formula  symmetry  system  method  remark  result  lab value
V-Mo-Mn compound V4MoMn5  P4/mmm  (110) slab, 8.1 Å thick film  PBEsol  -  density of states within about 0.2 eV of the Fermi energy 0.998 states/eV per atom  -
Ruddlesden-Popper dibarium stannate  I4/mmm  -  r2SCAN  doubtful  directionally averaged hole effective mass (harmonic mean) 1.853 m₀  -
Ba-Pd-Rh-Cd compound Ba4Pd5Rh3Cd4  Cm  -  r2SCAN+D3(BJ)  -  density of states within about 0.4 eV of the Fermi energy 0.548 states/eV per atom  -
tin germanide SnGe  P3m1  neutral interstitial Sn (Sn_i), 36-atom supercell, Ge-rich conditions  r2SCAN  doubtful: it includes the strain energy of another functional's geometry  formation energy E_f 2.71 eV  -
lanthanum cobalt iridium germanide LaCoIrGe2  I-4m2  (100) slab, 4.1 Å thick film  r2SCAN+rVV10  -  surface energy σ 1.65 J/m2  -
Ag-Cu compound AgCu2  I4/mmm  (110) slab, 3.8 Å thick film  r2SCAN  doubtful  work function Φ 4.54 eV  -
La-Au-Zn-Ga compound La2Au3Zn4Ga  P-4m2  neutral Au-on-La antisite defect (Au_La), 30-atom cell, chemical potentials of the pure elements  PBEsol  -  formation energy E_f 3.00 eV  -
LiAlSe2  I-42d  -  GW (G0W0 from r2SCAN)  -  computed largest gap near E_F 4.446 eV; computed energy separation between the highest filled and lowest empty states 4.446 eV  LiAlSe2 (Pna21): band gap = 3.6 eV (powder, optical band gap)
Mo  -  (001) film, about 8 Å thick, with Nb for the outermost Mo  HSE06  -  work function Φ 3.83 eV  -
Cu-Al compound Cu2Al5  I4/mmm  (101) slab, 8.3 Å thick film  WC  doubtful: it includes the strain energy of another functional's geometry  surface energy σ 1.39 J/m2  -
MgCd3Hg2Te6  C2  Al substituting for Hg (site 2 of 2), 1 in 6  HSE06  -  computed largest gap near E_F 1.181 eV; computed energy separation between the highest filled and lowest empty states 0.000 eV  -
cesium vanadium fluoride Cs2VF4  I4/mmm  (001) slab, 21.9 Å thick film  r2SCAN  not the ground state  surface energy σ 0.11 J/m2  -
Ti-Cr compound TiCr2  Fd-3m  Mo incorporated on the Cr sublattice (Mo_Cr), 1 out of 16  AM05  -  density of states within about 0.4 eV of the Fermi energy 0.685 states/eV per atom  -
JBW zeolite silicon(IV) oxide  -  neutral vacant O site (Va_O) (site 4 of 4), supercell of 36 atoms  HISS  -  computed largest gap near E_F 7.385 eV; computed energy separation between the highest filled and lowest empty states 7.385 eV  undoped SiO2 (phase not stated): band gap = 9.0 eV (300 K)
Ti2Ag  I4/mmm  Rh substituting for Ag, 1 in 9  optPBE-vdW  -  density of states within about 0.4 eV of the Fermi energy 0.786 states/eV per atom  -
L12 Pd3Sn  Pm-3m  Re substituting for Pd, 1 in 24  LDA  doubtful: the moment doesn't fit the electron count, so bands are partly filled on this k-mesh  M_tot per cell 1.763 μ_B; maximum site-projected spin moment 1.005 μ_B  -
Mg-Ga compound Mg2Ga  P31c  -  AM05  -  density of states within about 0.4 eV of the Fermi energy 0.336 states/eV per atom  -
Cl1 Sb1 Se1  P63mc  2D sheet, 3L  r2SCAN+D3(BJ)  -  energy of cleavage 0.33 J/m2  -
SrRu2BGe2  P4/mmm  Ba substituting for Sr, 1 in 4  r2SCAN  -  density of states within about 0.4 eV of the Fermi energy 0.376 states/eV per atom  -
lanthanum bismuth selenide La3Bi2Se  P-3m1  (10-10) slab, 7.8 Å thick film  PBEsol  -  surface energy σ 1.21 J/m2  -
magnesium cadmium telluride MgCd2Te3  P3m1  neutral interstitial Li (Li_i), 36-atom cell, chemical potentials of the pure elements  MS1  doubtful: it includes the strain energy of another functional's geometry  formation energy E_f 0.43 eV  -
cobalt gallium boride Co21Ga2B6  Fm-3m  -  r2SCAN  -  cell parameter a 10.39 angstrom  -
lanthanum chromium nitride La3Cr2N6  I4/mmm  -  r2SCAN  -  density of states within about 0.4 eV of the Fermi energy 0.455 states/eV per atom; spin polarisation of the electronic states near the Fermi level 83.86 %  -
Bi2 Ga2 Hf3 Ni4 Zr1  C2  -  PET-OMat-S (machine-learned potential)  -  B_0 122 GPa  -